Computed values

Zn5Se4Te (space group I-4m2), +1% biaxial strain in the (100) plane by HSEsol -> mean atomic volume 23.7 A^3/atom
RhW4 (space group I4/m) by PET-OMAD-S (machine-learned potential) -> mean atomic volume 15.4 A^3/atom
MoN2RuTi2 (space group Imm2) by HSE06 -> mean atomic volume 11.6 A^3/atom
In3MgO (space group Pm-3m) by r2SCAN -> mean atomic volume 22.2 A^3/atom
As3Ga3InSb (space group Amm2) by HSE06 -> mean atomic volume 25.7 A^3/atom
hexagonal Si2W (space group P6222), uniaxial strain ∥ [11-20]: +1.6% by PBEsol -> mean atomic volume 13.4 A^3/atom; vs measured: unstrained Si2W (I4/mmm): volume = 13.48 Å³/atom (diffraction)
In2TeN (space group P4/mmm) by MS-B86bl -> mean atomic volume 22.5 A^3/atom
Cu3O2Tl (space group P2), at 20 gigapascals by r²SCAN+rVV10+SOC -> mean atomic volume 11.6 A^3/atom